formula & symmetry & case & method & result & expt. \\
\hline
rhombohedral perovskite BiAlO3 & - & -0.5% (11-20) biaxial strain & DFT-r2SCAN & volume 11.0 Å³ per atom & - \\
BaCrV2O8 & P-3m1 & on the lattice of BaMoV2O8 & MS2 & calculated band gap 0.00 eV & - \\
tetragonal Mn3Fe7Co2Pd2 & P4mm & in the unit cell of Mn3Fe7Pt2Pd2 & DFT-r2SCAN & net magnetic moment 2.47 μB per atom & - \\
tetragonal Ta4RhSi & I422 & - & SOGGA11 & formation energy -0.45 eV per atom & - \\
TaMoRu2Ni2Si6 & Cm & +3% uniaxial strain along [001] & vdW-DF & density of states within about 0.4 eV of the Fermi level 0.387 states/eV per atom & - \\
trigonal Sc2CI2 & P-3m1 & - & SevenNet-l3i5+D3(BJ) (machine-learned potential) & volume 22.2 Å³ per atom & - \\
alpha-molybdenum monoboride & - & uniaxial [001] strain of -4.5% & mBEEF & volume 9.9 Å³ per atom & unstrained MoB (I41/amd): volume 10.23 Å³/atom (diffraction) \\
B1 calcium oxide & - & -2.4% (110) biaxial strain & HSE12 & calculated band gap 5.71 eV & unstrained CaO (rock-salt, Fm-3m): band gap 7.09 eV \\
CdScPdNi & F-43m & - & PET-OMat-S (machine-learned potential) & bulk modulus 115 GPa & - \\
orthorhombic Si3GeC4 & Amm2 & - & GLLB-SC & calculated band gap 3.44 eV & - \\
trigonal IrCoPbO6 & P312 & - & DFT-HSE06 & calculated band gap 0.00 eV & - \\
trigonal RhCu5 & P-3m1 & - & MACE-MPA-0 (machine-learned potential) & shear modulus (Hill average) 57.09 GPa; Young's modulus (Hill average) 151.5 GPa; elastic constant C11 245.7 GPa; elastic constant C12 110.8 GPa; elastic constant C13 86.27 GPa; elastic constant C33 254.0 GPa & - \\
tetragonal BaLuCuCoO5 & P4mm & - & MACE-MPA-0 (machine-learned potential) & elastic constant C44 36.73 GPa; Poisson's ratio (Hill average) 0.294; longitudinal speed of sound in a polycrystal 4.839 km/s; transverse speed of sound in a polycrystal 2.614 km/s; elastic Debye temperature 368.6 K & - \\
triclinic C9H7P3 & P-1 & - & HSE06+D3(BJ) & calculated band gap 1.76 eV & - \\
Hg3Zn3S2Se4 & Cm & - & DFT-r2SCAN & mean electron effective mass 0.07 electron masses & - \\
ReNi7 & P-6m2 & - & PET-OMat-S (machine-learned potential) & shear modulus (Hill average) 89.03 GPa; Young's modulus (Hill average) 236.5 GPa; elastic constant C11 370.8 GPa; elastic constant C12 177.4 GPa; elastic constant C13 141.8 GPa; elastic constant C33 404.4 GPa & - \\